DFT results

La2SnN2Se2 in I4/mmm, No. 139 by PET-OMat-S+D3(BJ) (machine-learned potential) => bulk modulus K 94 GPa
Hf3Zr3GeSi2 in P-62m, No. 189 by DFT (PBEsol) => bulk modulus K 138 GPa
Cr2Ir3 in I4/mmm by SevenNet-l3i5 (machine-learned potential) => bulk modulus K 289 GPa
ordered Cs0.5Rb1.5PF5 in Pmm2, No. 25 by PET-MAD-S 1.6 (machine-learned potential) => bulk modulus K 22 GPa
CO2 in P4_2/mnm, No. 136 by r²SCAN+D3(BJ) => bulk modulus K 9 GPa [measured: CO2 (Pa-3): bulk modulus 8 GPa (from measured speeds of sound)]
ordered ZnSn0.5Si0.5O3 in R3, No. 146 by DFT (PBEsol) => bulk modulus K 217 GPa
Mg2ZnBN3 in P63/mmc by PET-OMAD-S (machine-learned potential) => bulk modulus K 115 GPa
intermetallic Sc4AgCu2Zn in R-3m, No. 166 by HSE06 hybrid DFT => bulk modulus K 85 GPa
Y2ZnSnO6 (yttrium zinc tin oxide) in C2/m, No. 12 by SevenNet-l3i5+D3(BJ) (machine-learned potential) => bulk modulus K 132 GPa
intermetallic Ag12Al5Zn in P-62m, No. 189 by MACE-MPA-0 (machine-learned potential) => bulk modulus K 88 GPa
Hf2RePt in P4/mmm by PET-OMAD-S (machine-learned potential) => bulk modulus K 194 GPa
VIrCoNi in Pmmm by DFT-LDA => bulk modulus K 304 GPa